According to DFT (LDA), tungsten disulfide (WS₂) (P6₃/mmc) (remark: without LO-TO splitting) has a top optical phonon of 444 cm-1. As measured, WS2 (P63/mmc) has a highest zone-centre phonon of 438.3 cm⁻¹ (powder, 300 K, infrared reflectance).
At the PBE+U level, PbVB₃O₇ (Cmme) shows a largest spin moment on one atom of 1.910 μB.
According to DFT-PBEsol, Ge₂Sb₂Se₂Te₃ (Cm) (+1.5% (001) biaxial strain) (remark: doubtful: the gap is so narrow that the bands may be crossed or inverted) has a calculated band gap of 0.06 eV.
According to DFT-PBEsol, hcp Cu (P63/mmc) (+2.4% biaxial strain in the (11-20) plane) has a lowest optical phonon at the zone centre (negative if imaginary) of 89.61 cm⁻¹.
At the SevenNet-0 (machine-learned potential) level, AgCdVO4 (Pnma) (-3.6% uniaxial strain along [001]) shows an energy relative to the unstrained cell of 3.721 meV/atom and a uniaxial stress, positive in tension of -2.272 GPa.
At the DFT (LDA) level, ordered Hf₀.₅Ti₀.₅Si (Cmmm) shows a density of states within about 0.2 eV of the Fermi level of 0.463 states/eV per atom.
According to rigid-ion Morse (force field), ilmenite-type zinc metagermanate (+2% [1-100] uniaxial strain) has an energy relative to the unstrained cell of 3.451 meV/atom and a uniaxial stress, positive in tension of 5.640 GPa.
According to MACE-MPA-0 (machine-learned potential), MgPb (Pmma) (-1.5% (001) biaxial strain) (remark: doubtful) has an energy relative to the unstrained cell of 1.240 meV/atom and a mean in-plane stress, positive in tension of -0.527 GPa.
According to DFT-PBEsol, TiMoN (Fdd2) has a volume of 11.8 Å³/atom.
According to DFT-PBE, 24R-silicon carbide (R3m) (+1.2% [1-100] uniaxial strain) has a calculated smallest direct gap of 2.783 eV. In experiments on unstrained SiC (3C, F-43m), the smallest direct gap is 6.0 eV (298 K).
At the vdW-DF-C09 level, Li3Ga2 (R-3m) shows a density of states within about 0.2 eV of the Fermi level of 0.189 states/eV per atom.
At the DFT-PBEsol level, Zn₂GaSi (Fm-3m) (pressurized to 8 GPa) shows a volume of 14.6 Å³/atom.
At the DFT-PBE level, InScO₃ (P6₃/mmc) (lattice fixed to that of InAlO₃) shows a mean distance to the nearest neighbour of 1.994 Å and a mean distance from the Sc site to its 5 nearest neighbours of 1.945 Å.
At the LDA (VWN) level, 2H-molybdenum ditelluride shows a mean electron mass of 0.49 m_e.
At the PBE0 level, lithium iron phosphate (LiFePO₄) (Fdd2) shows a net moment of 0.57 μB/atom. In the lab, LiFePO4 (orthorhombic olivine, Pnma) shows a saturation moment per atom of 0.6286 μB (single crystal, in a saturating field, 5 K, pulsed-field magnetization).
At the DFT-PBE level, a sheet of Cu3Ga3Se2STe3 (remark: doubtful) shows a work function of 4.87 eV.
According to GLLB-SC, ordered Sn₀.₅Si₀.₅C (P3m1) (+3% [1-100] uniaxial strain) has a hole mass (harmonic mean over directions) of 0.457 m_e.
At the DFT (LDA) level, KH₃F₄ (R-3c) (+1.5% [1-100] uniaxial strain) (remark: doubtful: it relaxed to a cell whose proportions differ from the given one's by over 8%) shows a volume of 10.2 Å³/atom. In the lab, unstrained KH3F4 (R-3c) shows a volume of 11.86 Å³/atom (diffraction).
According to DFT-PBEsol, Hf₂ZrNbN₄ (Cmmm) has a volume of 11.3 Å³/atom.
At the MACE-MPA-0 (machine-learned potential) level, ordered Ba₀.₅Ca₀.₅TiO₃ (I-42m) (remark: without LO-TO splitting) shows a top optical phonon of 760 cm-1.
According to non-SCC DFTB (tight binding), alpha-quartz SiO2 (P3221) has an energy relative to the P1 structure of -26.71 meV/atom.
According to DFT-r2SCAN, HfZr3O8 (C2/m) has a calculated band gap of 4.21 eV.
According to DFT-PBEsol, ordered In₀.₅Al₀.₅N (P3m1) (+3% [0001] uniaxial strain) has a mean electron mass of 0.11 m_e.
According to PBE+D3(BJ), ordered InTe₀.₅Se₀.₂₅S₀.₂₅ (P3m1) (-1% (0001) biaxial strain) has an energy relative to the unstrained cell of 1.533 meV/atom and a mean in-plane stress, positive in tension of -0.665 GPa.